Computed values

Crystal & Space group & System & Theory & Remark & Result & experimental value \\
\hline
tantalum oxide (Ta₂O₅) & C2/m, monoclinic & - & GGA-PBEsol & - & volume 18 Å³/atom & Ta2O5 (Pmmm): volume 12.73 Å³/atom (diffraction) \\
rubidium thallium mercury antimonide (RbTlHg₂Sb₂) & P-3m1, trigonal & - & GGA-PBEsol & without LO-TO splitting & top optical phonon 133 cm-1 & - \\
indium gallium arsenide (In₂GaAs₃) & P-4m2, tetragonal & - & LDA & - & theoretical band gap 0.0 eV & - \\
Zr3Ti3C2N4 & Pmm2 & -2.4% uniaxial strain along [010] & PET-OMAD-S (machine-learned potential) & - & volume 11 Å³/atom & - \\
C₅NbSi₂Ti₂ & P3m1, trigonal & - & GGA-PBEsol & - & density of states within about 0.2 eV of the Fermi level 0.374 states/eV per atom; shear modulus (Hill average) 68.50 GPa; Young's modulus (Hill average) 183.3 GPa; elastic constant C11 324.1 GPa; elastic constant C12 121.3 GPa; elastic constant C13 126.4 GPa & - \\
CePt₄In intermetallic & F-43m, cubic & -1% (001) biaxial strain & HSE & - & volume 18 Å³/atom & - \\
terbium silver sulfide (TbAgS₂) & R-3m, rhombohedral & - & r²SCAN & - & volume 21 Å³/atom & - \\
K₆OSe₂ & P-3m1, trigonal & - & TASK & doubtful & hole mass (harmonic mean over directions) 4.411 m_e & - \\